First-principles data

compound  symmetry  case  theory  remark  result  experiment
AlGa$_2$ScN$_4$  P3m1  (0001) biaxial strain, ε$_∥$ = +3.6%, ε$_⊥$ = 0  GGA-PBE  -  mean nearest-neighbor separation 2.001 angstrom; shortest bond length from N to its first coordination sphere 1.909 angstrom; longest N–neighbour distance in the first coordination sphere 2.179 angstrom  -
Hf$_3$Se$_2$S$_4$  P$\bar{1}$  -  PBE+D3(BJ)  -  m$_h$* (harmonic average over directions) 0.533 m_0  -
8H-ZnS  P6$_3$mc  [0001] axis strained uniaxially by +2%  r²SCAN  -  V/N 19.8 Å³/atom  unstrained ZnS (8-layer polytype, P63mc): volume 19.71 Å³/atom (diffraction)
fluorite-type Al$_2$Pt  -  -  LAK  -  N(E) within ~0.2 eV of E$_F$ 0.374 states/eV per atom; Fermi-surface average of v$_F$ 10.41 10⁵ m/s  -
BP  P-6m2  -  rev-vdW-DF2  -  conduction-band effective mass 0.33 m_0  BP (zincblende, F-43m): electron mass 0.67 m_e (300 K)
Y$_2$MgO$_4$  I4/mmm  -  LDA  doubtful: it includes the strain energy of another functional's geometry  heat of formation -3.49 eV per atom  -
AgZrGe  I4/mmm  -  PET-OMat-S (machine-learned potential)  -  G$_{Hill}$ 55.33 GPa; E$_{VRH}$ 141.8 GPa; stiffness matrix element C11 176.3 GPa; stiffness matrix element C12 109.5 GPa; stiffness matrix element C13 57.89 GPa; stiffness matrix element C33 174.7 GPa  -
beta-cristobalite SiO$_2$  Fd$\bar{3}$m  [001] axis strained uniaxially by -1.2%  non-SCC DFTB (tight binding)  -  E$_{strained}$ − E$_{unstrained}$ 0.623 meV per atom; σ$_{uniaxial}$ (tensile > 0) -1.004 GPa  -
InBi  P4/nmm  +1% biaxial strain in the (001) plane  LDA  doubtful: the k-mesh, or the interpolation on it, may be too coarse  Fermi-surface average of v$_F$ 6.220 10⁵ m/s  -
InGaSb2  Cm  Cm order with 54% unlike pairs  LDA  doubtful: it includes the strain energy of another functional's geometry  E − E(Cm order, 58% unlike pairs) 5.343 meV per atom  -
Zr2CoAsP  P63/mmc  -  GGA-PBE  -  V/N 16.8 Å³/atom  -
ordered Si$_{3.5}$Ge$_{1.5}$C$_2$  R3m  at p = 1.5 GPa  LDA  -  V/N 13.4 Å³/atom  -